First-principles data

compound & space group & case & functional & remark & result & experiment \\
\hline
Y4SnSbS2 & P2/m, #10 & -0.8% (010) biaxial strain & AM05 & - & density of states within about 0.2 eV of the Fermi level 0.334 states/eV per atom & - \\
B2 IrAl & - & +1.5% isotropic strain within the (111) plane & HSE06 hybrid DFT & - & energy relative to the unstrained cell 9.053 meV/atom; mean in-plane stress, positive in tension 7.056 GPa & - \\
Hf$_{2}$NbTl & Cmcm, #63 & - & PET-OMat-S (machine-learned potential) & - & volume 21 Å³/atom & - \\
MgHfN$_{2}$ & P3m1, #156 & - & vdW-DF-C09 & - & volume 12 Å³/atom & - \\
rock-salt mercury(II) selenide & Fm-3m, #225 & - & HSE12s & - & volume 23 Å³/atom & HgSe (F-43m): volume 28.15 Å³/atom (diffraction) \\
TaMnNi2 & I4/mmm & on the lattice of TaMnPt2 & r2SCAN meta-GGA & - & density of states within about 0.2 eV of the Fermi level 0.867 states/eV per atom; mean Fermi velocity 3.100 10⁵ m/s; spin polarisation near the Fermi level -58.12 %; largest spin moment on one atom 3.749 μB & - \\
CF3I & Cmce & at 1.5 GPa & r2SCAN+rVV10 & - & electron effective mass 6.02 m_e & - \\
Co3Ni3Ru2 & Pmmm & - & DFT (PBEsol) & - & density of states within about 0.2 eV of the Fermi level 1.492 states/eV per atom; spin polarisation near the Fermi level -6.28 %; largest spin moment on one atom 1.065 μB & - \\
La$_{2}$S$_{2}$HF & P-6m2, #187 & - & HSE06 hybrid DFT & - & formation energy -2.6 eV/atom & - \\
Sr3RuO6 & R-3 & - & SevenNet-l3i5 (machine-learned potential) & - & shear modulus (Hill average) 29.55 GPa; Young's modulus (Hill average) 79.88 GPa; elastic constant C11 144.8 GPa; elastic constant C12 64.31 GPa; elastic constant C13 70.44 GPa; elastic constant C33 111.8 GPa & - \\
Y2CrAlO6 & P4/mmm & - & r2SCAN meta-GGA & not the ground state & volume 10 Å³/atom & - \\
NiTl$_{2}$F$_{6}$ & P-3m1, #164 & - & PBEsol+DMFT & - & calculated band gap 0.0 eV & - \\
Hf5In3 & Cmmm & - & PET-OMAD-S (machine-learned potential) & - & bulk modulus 96 GPa & - \\
Pb$_{4}$CdTe$_{5}$ & I4/mmm, #139 & -1% isotropic strain within the (001) plane & r2SCAN meta-GGA & - & calculated smallest direct gap 1.092 eV & - \\
alpha-molybdenum monoboride & - & - & r2SCAN+SOC & - & density of states within about 0.2 eV of the Fermi level 0.313 states/eV per atom & - \\
Tl2Te5 & Cmc21 & - & DFT-LDA & doubtful: it includes the strain energy of another functional's geometry & formation energy 0.0 eV/atom & - \\